DFT results

HSEsol predicts that orthorhombic BaO3Ti (Amm2) has a computed Eg (direct) of 4.182 eV. In experiments on BaO3Ti (tetragonal, P4mm), the smallest direct gap is 3.05 eV (single crystal, 298 K, from k^2 extrapolation, optical absorption edge). PBE predicts that 4H-CSi ((0001) biaxial strain, ε = +1%) has a lowest Γ-point phonon frequency excluding acoustic modes (imaginary reported as negative) of 190.9 cm⁻¹. PBEsol predicts that tetragonal AlO6Pb2Ta (P4/mmm) has a hole eff. mass (directional harmonic avg.) of 0.457 m₀. PBEsol gives cubic LiPd2Sn (Fm-3m) a unit-cell edge length a of 6.253 Å, a density of 9.194 g/cc and an average nearest-neighbor distance of 2.708 Å. Experimentally, it has a = 6.264 Å (Heusler L21, 300 K, powder XRD). GW (G₀W₀@PBE) predicts that trigonal ordered Sc0.5Ga0.5N (P3m1) has a computed Eg (direct) of 2.873 eV. r2SCAN predicts that Sc5Al3N8 (R-3m) has a volume per atom of 10.3 A^3/atom. PBE gives orthorhombic AuLiO (Fddd) an E_f of -0.92 eV per atom. PBE+D3(BJ) gives Ga2Al2Se3S (P3m1) (at 1.5 GPa) a unit-cell edge length a of 3.674 Å, a c lattice constant of 31.09 Å, a density of 4.226 g/cc, an average nearest-neighbor distance of 2.410 Å, a d_min(Ga–first shell) of 2.423 Å and a d_max from Ga to its first coordination shell of 2.443 Å. PBE+D3(BJ) predicts that trigonal Hf3Se10V2 (P-3m1) ((0001) biaxial strain, ε = +1.5%) has a volume per atom of 22.6 A^3/atom. rev-vdW-DF2 predicts that monoclinic GeSb4SnTe8 (P2/m) (+0.75% axial strain in the [100] direction) has a volume per atom of 32.0 A^3/atom. PBEsol predicts that trigonal Mg2Sb2Yb (P-3m1) ((0001) biaxial strain, ε = -1.5%) has a volume per atom of 26.9 A^3/atom. When unstrained Mg2Sb2Yb (P-3m1) is measured, the volume is 28.24 Å³/atom (diffraction). PW91 predicts that Cd3SSe2 (Cm) (remark: doubtful: it includes the strain energy of another functional's geometry) has a configurational energy (Imm2 ordering taken as zero) of 1.687 meV per atom. HSE06 gives Sc2GaN3 (P-3m1) a computed VBM–CBM gap of 1.89 eV. MACE-MPA-0 (machine-learned potential) gives tetragonal ordered CdS0.5Se0.5 (P-4m2) ((110) biaxial strain, ε = -1.5%) an elastic strain energy of 1.429 meV per atom and an average of the two in-plane principal stresses (tension taken as positive) of -0.552 GPa. SevenNet-0+D3(BJ) (machine-learned potential) predicts that gray selenium (Se) ((11-20) biaxial strain, ε = +2%) has a volume per atom of 26.6 A^3/atom. When unstrained Se (P3221) is measured, the volume is 27.10 Å³/atom (diffraction). TPSS predicts that rhombohedral BiFe2LaO6 (R3) has a net spin moment of 0.00 μB per atom.